Simulation summary

ordered FeNi6In0.5Ga0.5 in I4/mmm by PBEsol -> volume 11 Å³/atom
wurtzite-derived BeN2Si, -1.6% uniaxial deformation along [010] by PET-OMAD-S (machine-learned potential) -> volume 8 Å³/atom [measured: unstrained BeN2Si (Pna21): volume 8.36 Å³/atom (diffraction)]
ordered Cd0.8Zn0.2Se0.6S0.2Te0.2 in C2, C2 atomic arrangement with 50% mixed pairs by PBEsol (remark: doubtful: it relaxed to a cell whose proportions differ from the given one's by over 8%) -> volume 27 Å³/atom
Re5S2Se4Te4 in P3m1 by r²SCAN+rVV10 -> volume 21 Å³/atom
NaS2Sb in P4/mmm by r2SCAN -> volume 21 Å³/atom [measured: NaS2Sb (P-1): volume 23.95 Å³/atom (diffraction)]
NbNi2Si in Fm-3m by rSCAN -> volume 13 Å³/atom
Co4Pd4Pt5 in I4/m by PBEsol -> volume 14 Å³/atom
Ag2AsPd5 in I4/mmm by PBEsol -> volume 15 Å³/atom
CrI6LiRb2 in P-3m1 by r2SCAN -> volume 39 Å³/atom
CoPd2PtTe6 in R-3, at 2 GPa by r²SCAN+rVV10 -> volume 22 Å³/atom
CrCs2H6Li in P-3m1, ↑↓↑↓ spin stacking of (10-10) planes by PBEsol -> volume 16 Å³/atom
MnPtZn2 in I4/mmm, under 3 GPa pressure by SevenNet-l3i5 (machine-learned potential) -> volume 14 Å³/atom
Br6Cs2Ta in Fm-3m by SevenNet-l3i5 (machine-learned potential) -> volume 39 Å³/atom
BaTiAs2O8 in P-3 by r2SCAN -> volume 14 Å³/atom
CaO2 in I4/mmm, under 8 GPa pressure by HSE06 -> volume 11 Å³/atom
Ca2Cu2GaLaSe6 in Pm by r2SCAN -> volume 24 Å³/atom
Ga3Mg3Ni2Pd in P-6 by PET-OMat-S (machine-learned potential) -> volume 16 Å³/atom
CoIn2 in Fddd, under 7.5 GPa pressure by PBEsol -> volume 17 Å³/atom [measured: CoIn2 (Fddd) at ambient pressure: volume 18.46 Å³/atom (diffraction)]
SC16 AsGa by CAM-B3LYP -> volume 21 Å³/atom [measured: AsGa (F-43m): volume 22.59 Å³/atom (diffraction)]
V2CrRuN4 in P3m1, -3.6% uniaxial strain along [1-100] by PET-OMAD-S (machine-learned potential) -> volume 8 Å³/atom
ordered TaMo0.75W0.25 in P4/mmm by PBEsol -> volume 16 Å³/atom
BCuHgSe4Zn in I-4, +0.5% uniaxial deformation along [100] by r2SCAN -> volume 21 Å³/atom
GeAl2S4 in C2/m by r2SCAN -> volume 19 Å³/atom
AlB4NP4 in R3m, under 20 GPa pressure by r2SCAN -> volume 11 Å³/atom
BGeLiS4 in I-4, I-4 atomic arrangement with 78% mixed pairs by PET-OMat-S+D3(BJ) (machine-learned potential) -> volume 18 Å³/atom
AgAl5Ti4 in P4/mmm by vdW-DF3-opt1 -> volume 16 Å³/atom
CuNi4Pt4 in I4/mmm, ε_biax = +3% in the (110) plane by PBEsol -> volume 13 Å³/atom
Ge6S2Se3SnTe2 in Imm2, under 1 GPa pressure by r2SCAN -> volume 24 Å³/atom
ordered Ba0.5Sr0.5AgAuSnSe4 in P2, ε_biax = +1% in the (001) plane by PBEsol -> volume 27 Å³/atom
F5ScSn in Immm by PET-MAD-S 1.6 (machine-learned potential) -> volume 17 Å³/atom
CrIrTiZn in F-43m by PBEsol -> volume 14 Å³/atom
cubic PbHfO3 in Pm-3m by SevenNet-l3i5 (machine-learned potential) -> volume 14 Å³/atom [measured: PbHfO3 (Pbam): volume 14.10 Å³/atom (100 K, diffraction)]